First-principles data

crystal; symmetry; system; functional; share of the lattice thermal conductivity that is tunnelling between modes at 300 K by the Boltzmann equation in a learned potential [%]; share of the heat-carrying phonons' scattering that is by four-phonon collisions at 300 K by the Boltzmann equation in a learned potential [%]; free path beyond which half of the heat is carried at 300 K by the Boltzmann equation in a learned potential [nm]; lattice thermal conductivity along a at 300 K by the Boltzmann equation in a learned potential [W/(m K)]; lattice thermal conductivity along b at 300 K by the Boltzmann equation in a learned potential [W/(m K)]; lattice thermal conductivity along c at 300 K by the Boltzmann equation in a learned potential [W/(m K)]; experiment
monoclinic CaMg2Al2N4; Cm; temperature: 300, grain: 20; Boltzmann equation in PET-MAD, on a structure that the potential relaxed and DFT didn't; 2.41; 9.9; 24.0; 8.38; 16.50; 8.72; -
rhombohedral ordered Mg0.5Hg0.5Te0.5Se0.5; R3m; temperature: 300; Boltzmann equation in PET-MAD, on a structure that the potential relaxed and DFT didn't; 4.22; 29.1; 17.8; 2.29; 2.29; 1.65; -
orthorhombic SnO2; Pbcn; temperature: 300, grain: 20; Boltzmann equation in PET-MAD, on a structure that the potential relaxed and DFT didn't; 1.03; 2.8; 99.5; 27.52; 24.49; 31.12; "SnO2 (rutile, P42/mnm): thermal conductivity = 55 W/(m K) (in the basal plane); SnO2 (tetragonal, P42/mnm): thermal conductivity = 51.4 W/(m K) (single crystal, along c, 298 K, laser flash)"
Zn3InGaO6; R3m; temperature: 300; Boltzmann equation in PET-MAD, on a structure that the potential relaxed and DFT didn't; 1.02; 8.8; 118.9; 27.84; 27.84; 13.91; -
orthorhombic HgZn2SeS2; Cmc21; temperature: 300; Boltzmann equation in PET-MAD, on a structure that the potential relaxed and DFT didn't; 6.76; 19.1; 18.9; 1.01; 1.76; 1.83; -
orthorhombic IrAsS; Pca21; temperature: 300; Boltzmann equation in PET-MAD, on a structure that the potential relaxed and DFT didn't; 0.16; 3.0; 199.0; 35.22; 32.87; 35.71; -
tetragonal NdVO4; I41/amd; temperature: 300; Boltzmann equation in PET-OMat, on a structure that the potential relaxed and DFT didn't; 4.00; 9.0; 37.9; 5.84; 5.84; 9.67; -
orthorhombic CrVO4; Cmcm; temperature: 300, grain: 50; Boltzmann equation in PET-OMat, on a structure that the potential relaxed and DFT didn't; 0.94; 3.9; 56.5; 24.71; 21.17; 23.48; -
Sc3Al5O12; Ia-3d; temperature: 300; Boltzmann equation in PET-MAD, on a structure that the potential relaxed and DFT didn't; 27.00; 6.0; 41.2; 6.03; 6.03; 6.03; -
tetragonal CuGaS2; I-42d; temperature: 300; Boltzmann equation in PET-MAD, on a structure that the potential relaxed and DFT didn't; 2.13; 16.7; 152.9; 7.58; 7.58; 7.68; thermal conductivity = 9.3 W/(m K) (295 K)
tetragonal ordered Mg0.25Hg0.5Zn0.25Te; I-4; temperature: 300; Boltzmann equation in PET-MAD, on a structure that the potential relaxed and DFT didn't; 5.00; 28.0; 102.3; 1.30; 1.30; 1.39; -
monoclinic TlHgO; C2/m; temperature: 300; Boltzmann equation in PET-OMat, on a structure that the potential relaxed and DFT didn't; 8.00; 22.0; 7.9; 1.69; 0.88; 0.92; -
tetragonal AgGaSe2; I-42d; temperature: 300; Boltzmann equation in PET-MAD, on a structure that the potential relaxed and DFT didn't; 13.12; 28.9; 10.5; 0.97; 0.97; 0.79; thermal conductivity = 1.1 W/(m K) (single crystal, in the basal plane), thermal conductivity = 1 W/(m K) (single crystal, along c)
trigonal ZrS2; P-3m1; temperature: 300; Boltzmann equation in PET-MAD, on a structure that the potential relaxed and DFT didn't; 0.90; 7.9; 46.6; 15.29; 15.29; 1.07; thermal conductivity = 2.22 W/(m K)
In5P3S3; Pmm2; temperature: 300; Boltzmann equation in PET-MAD, on a structure that the potential relaxed and DFT didn't; 0.69; 19.5; 107.0; 13.28; 5.01; 7.50; -
defect chalcopyrite ZnAl2Te4; -; temperature: 300; Boltzmann equation in PET-MAD, on a structure that the potential relaxed and DFT didn't; 1.00; 8.0; 110.2; 6.43; 6.43; 7.10; -